DFT results

Sc4Sb3S (Cmmm) was studied in r²SCAN+rVV10, where its atomic volume equals 23.3 A^3/atom. Within r²SCAN+rVV10, CdIn2Te4 (R-3m) (no spin) is found to have an atomic volume of 29.9 A^3/atom. Measurements on CdIn2Te4 (I-4) find a volume of 34.10 Å³/atom (diffraction). Ca3Pd4Ge4 (Immm) was studied in r²SCAN, where its atomic volume equals 19.0 A^3/atom. Within r²SCAN, LiCaSb (Pnma) is found to have an atomic volume of 24.6 A^3/atom. 211 MAX phase Zr2AlC was studied in GGA-PBEsol, where its atomic volume equals 17.0 A^3/atom. K3Ag(ClO4)4 (Pm) (spin-restricted) was studied in HSE, where its atomic volume equals 15.4 A^3/atom. Within r²SCANh, Ba7MgSn12O32 (Cm) is found to have an atomic volume of 16.1 A^3/atom. Within revTPSS, LaRhCu (Pnma) is found to have an atomic volume of 19.0 A^3/atom.